* C11b AlCr2 (space group I4/mmm), uniaxially strained by +2% along [100]: HSE12 theoretical E_gap 0.00 eV
* GaSnAgF6 (space group P312), external pressure of 15 GPa: DFT-HSE06 theoretical E_gap 3.27 eV
* CdFr2H4 (space group I4/mmm): HISS theoretical E_gap 2.56 eV
* 2H-InAs, uniaxially strained by -0.8% along [0001]: evGW0@r²SCAN theoretical E_gap 0.42 eV; vs measured: InAs (wurtzite, P63mc): band gap 0.48 eV (nanostructure, 10 K, polarized photocurrent spectroscopy)
* Ag2CdSiS3Te (space group Cm): DFT (LDA) theoretical E_gap 0.37 eV
* VNb3Ta2N6 (space group P-6m2): optPBE-vdW theoretical E_gap 0.00 eV
* Ta4GeSn3 (space group P-43m): DFT-HSE06 theoretical E_gap 0.00 eV
* zircon-type VLuO4 (space group I41/amd), uniaxial ε_[001] = +2.4%, ε_⊥ = 0: vdW-DF-cx theoretical E_gap 2.86 eV; vs measured: unstrained VLuO4 (I41/amd): band gap 3.87 eV (luminescence excitation spectra)
* Na2YAgI5Br (space group P1): DFT-r2SCAN theoretical E_gap 3.42 eV
* Zn4Cd2SOTe4 (space group C2): DFT-PBEsol (remark: doubtful: the gap is so narrow that the bands may be crossed or inverted) theoretical E_gap 0.12 eV
* VTeCl (space group C2/m): DFT-PBEsol theoretical E_gap 0.00 eV
* AlBN2 (space group R3m), external pressure of 15 GPa: DD-RSH-CAM theoretical E_gap 5.06 eV
* Ga4Se3S (space group P63mc): DD-r²SCANH theoretical E_gap 2.31 eV
* NbZrSiC (space group P63mc): DFT (LDA) theoretical E_gap 0.00 eV
* In2PbI5Cl (space group P1): DFT-r2SCAN theoretical E_gap 1.47 eV
* HBr phase III (space group Cmc21), at 1.5 GPa: GW (G₀W₀@PBE) theoretical E_gap 7.05 eV
* Ge (space group P43212), (001)-plane biaxial strain: +3%: N12-SX theoretical E_gap 0.56 eV
* AlRbSbH (space group P3m1): HLE17 theoretical E_gap 1.99 eV
* CH4 (space group C2/c), external pressure of 4 GPa: HISS theoretical E_gap 10.59 eV
* Al3In2N2Sb3 (space group R3m): r²SCAN+D4 theoretical E_gap 0.00 eV
* zinc-blende SiGe (space group F-43m): DFT-HSE06 theoretical E_gap 1.17 eV; vs measured: Si0.5Ge0.5 (alloy, amorphous): optical gap 1.43 eV (film, hydrogenated a-Si,Ge:H, about 50 at.% Ge, magnetron sputtered, Tauc plot)
* SnGe (space group P-6m2): LDA (VWN) theoretical E_gap 0.00 eV
* ZrHf3C2N2 (space group P4mm), with the lattice vectors of Hf3TiC2N2: HSE12s theoretical E_gap 0.00 eV
* SnSi3 (space group Cmcm): DFT (LDA) theoretical E_gap 0.17 eV